Simulation summary

Q: What does PET-OMat-S (machine-learned potential) give for B1-molybdenum mononitride in Fm-3m, No. 225?
A: The mean atomic volume is 10.2 Å³ per atom.
When MoN (P63mc) is measured, the volume is 10.01 Å³/atom (diffraction).

Task: estimate the DFT (PBE) result for a 2D slab of Al2 B1 N3.
Answer: conduction band minimum below the vacuum level 2.10 eV

Q: What does SevenNet-l3i5 (machine-learned potential) give for Co7 Ru1 in P4/mmm, No. 123?
A: The elastic tensor component C<sub>44</sub> is 144.9 GPa.

Task: estimate the MACE-MPA-0 (machine-learned potential) result for cubic perovskite lead(II) titanate.
Answer: ΔE relative to R3m 22.96 meV atom⁻¹